crystal & space group & case & functional & remark & calculated band-gap energy [eV] & experiment \\
\hline
Sc2Si4O11 & P-1 & - & GW (G0W0@HSE06) & - & 7.70 & - \\
Mn$_{8}$CoNi$_{3}$Al$_{4}$ & P-43m & - & PBEsol+DMFT & - & 0.00 & - \\
WNbRe$_{2}$Te$_{8}$ & Imm2 & - & r2SCAN+rVV10 & - & 0.00 & - \\
Ga$_{7}$AlS$_{8}$ & P3m1 & +2% biaxial strain in the (0001) plane, other dimensions held & TASK & - & 2.29 & - \\
MnNi$_{3}$Pd & I4mm & - & HSE06 hybrid DFT & - & 0.00 & - \\
tin diselenide & P2$_{1}$/c & - & HSE06+D3(BJ) & - & 2.26 & SnSe2 (P-3m1): optical gap = 1.21 eV (300 K, piezoreflectance) \\
K$_{3}$TaSeTe$_{3}$ & R3m & -0.5% uniaxial strain along [0001] & HSE06 hybrid DFT & - & 2.07 & - \\
Ti$_{2}$FePd$_{9}$ & P4/mmm & +4.5% shear strain between [001] and [100] & HSE12s & - & 0.00 & - \\
MgGe$_{2}$ & R-3m & - & HSE06 hybrid DFT & - & 0.00 & - \\
Hf$_{6}$VSb$_{2}$ & P-62m & +5.4% shear strain between [1-100] and [0001] & r2SCAN meta-GGA & - & 0.00 & - \\
NaLi2AcP2 & P-3m1 & +0.8% uniaxial strain along [0001] & r2SCAN meta-GGA & doubtful: the cell may not be fully relaxed & 1.21 & - \\
Sc$_{2}$Ru$_{3}$Co & R-3m & +1% uniaxial strain along [0001] & WC & - & 0.00 & - \\